* NaLiBi2O6 [R3]: WC calculated direct band gap 1.016 eV
* ordered Ge2.5Si0.5N4 [#166]: WC calculated direct band gap 2.104 eV
* NaZnP (sodium zinc phosphide) [#129]: HSE06@PBE calculated direct band gap 1.715 eV
* indium monoselenide, free-standing 2D crystal, in-plane uniaxial ε = +1.2%, ⊥ shortest lattice translation: PBE calculated direct band gap 1.446 eV
* GeC3O8 [C2], +1% uniaxial strain along [100]: LDA calculated direct band gap 4.228 eV
* Na3Li3CdBr8 [C2/m]: PBEsol calculated direct band gap 3.280 eV
* ordered CdSe0.5Te0.5 [#156], P = 2 GPa: LDA (remark: doubtful: the gap is so narrow that the bands may be crossed or inverted) calculated direct band gap 0.135 eV
* Sc2Se2Te [#160], under biaxial strain of -1.5% in the (0001) plane, other dimensions fixed: SCAN calculated direct band gap 1.106 eV
* CaSnCdO3 (calcium tin cadmium oxide) [#99]: rev-vdW-DF2 calculated direct band gap 0.936 eV
* Ga3AlN4 [Pm], at 4 GPa: GW (G0W0 from PBE) calculated direct band gap 3.853 eV; vs measured: Ga3AlN4 (alloy, P63mc): band gap = 3.95 eV (film, 106 nm, 300 K, spectroscopic ellipsometry)
* pyrochlore indium germanate, under biaxial strain of +1% in the (110) plane, other dimensions fixed: PBEsol0 calculated direct band gap 3.550 eV; vs measured: unstrained In2Ge2O7 (C2/m): band gap = 4.43 eV
* orthorhombic iron disulfide, -0.8% uniaxial strain parallel to [001]: PBE0 calculated direct band gap 3.455 eV
* Na6AsPSe8 [#81], under biaxial strain of +1.5% in the (001) plane, other dimensions fixed: HSE06@PBE calculated direct band gap 1.571 eV
* Al2InN3 [I4/mmm]: PBEsol calculated direct band gap 3.090 eV
* Sn3Se5S, free-standing 2D crystal: revTPSS calculated direct band gap 1.288 eV
* GaInBN3 [#156]: PBE calculated direct band gap 0.748 eV
* KMgAs (potassium magnesium arsenide) [#129], fixed KMgSb cell: r2SCAN0 calculated direct band gap 2.365 eV
* LiAgGeO3 [#25]: PBE calculated direct band gap 1.089 eV
* TiSnPtSe6 (titanium tin platinum selenide) [#8]: HSE06 (remark: doubtful: the step to a band edge, which was taken from another method's bands, may not hold here) calculated direct band gap 0.824 eV
* NaO3Br [P213], on the lattice of NaO3Cl: PBE0@PBE calculated direct band gap 6.861 eV
* NaMgSb (sodium magnesium antimonide) [#129], ε_biax = -2.4% in the (001) plane: MS2 calculated direct band gap 1.361 eV
* LaPO4 [I41/amd]: PBE0+D3(BJ)-ATM calculated direct band gap 7.961 eV; vs measured: LaPO4 (P21/c): band gap = 8.7 eV
* ordered WSe0.25S1.75 [#8], ε_biax = -2% in the (100) plane: r2SCAN+D3(BJ) calculated direct band gap 1.564 eV
* gallium(II) sulfide, free-standing 2D crystal: PBE calculated direct band gap 2.441 eV